Simulation summary

1. RuZnAs$_{2}$ [R3m]: PBEsol volume 21.0 Å³/atom
2. ordered W$_{0.875}$Mo$_{0.125}$ [C2/m]: PET-OMAD-S (machine-learned potential) volume 15.7 Å³/atom
3. AlPO$_{4}$ [I-4], (001)-plane biaxial strain: +1%: PBEsol volume 15.9 Å³/atom; vs expt.: unstrained AlPO4 (I-4): volume = 12.94 Å³/atom (diffraction)
4. TiSi$_{6}$C$_{7}$ [R3m], (0001)-plane biaxial strain: -0.75%: MACE-MPA-0 (machine-learned potential) volume 10.8 Å³/atom
5. NiAs-type MoN [P6$_{3}$/mmc]: LDA volume 9.7 Å³/atom; vs expt.: MoN (P63mc): volume = 10.01 Å³/atom (diffraction)
6. ordered Zr$_{0.5}$Ti$_{0.5}$Si$_{2}$ [F222], uniaxial strain ε = +3% along [001]: PBEsol volume 15.4 Å³/atom
7. K$_{2}$Sb$_{4}$S$_{7}$ [C2/c]: PBEsol volume 26.5 Å³/atom; vs expt.: volume = 27.20 Å³/atom (diffraction)
8. TaP [I4$_{1}$md]: PBEsol volume 15.5 Å³/atom
9. Co$_{12}$La$_{2}$P$_{7}$ [P-6]: PBE volume 12.5 Å³/atom
10. CdCl$_{2}$ [R-3m], (0001)-plane biaxial strain: -1.5%: r²SCAN+D3(BJ) volume 24.3 Å³/atom; vs expt.: unstrained CdCl2 (R-3m): volume = 24.94 Å³/atom (diffraction)
11. SnTiPb$_{2}$O$_{6}$ [Pmm2], (001)-plane biaxial strain: +1.5%: LDA volume 12.9 Å³/atom
12. TaRu [R-3m]: PET-MAD-S 1.6 (machine-learned potential) volume 16.1 Å³/atom; vs expt.: TaRu (P4/mmm): volume = 15.79 Å³/atom (diffraction)
13. CSn$_{3}$O$_{8}$ [R3m]: SevenNet-l3i5+D3(BJ) (machine-learned potential) volume 23.0 Å³/atom
14. NbTaO$_{5}$ [Pmn2$_{1}$], (010)-plane biaxial strain: +1.5%: PET-MAD-S 1.6+D3(BJ) (machine-learned potential) volume 14.1 Å³/atom
15. Zn4Se2TeS [Pmm2]: r2SCAN volume 23.2 Å³/atom
16. HfSi$_{7}$C$_{8}$ [P3m1]: GFN1-xTB (tight binding) volume 11.9 Å³/atom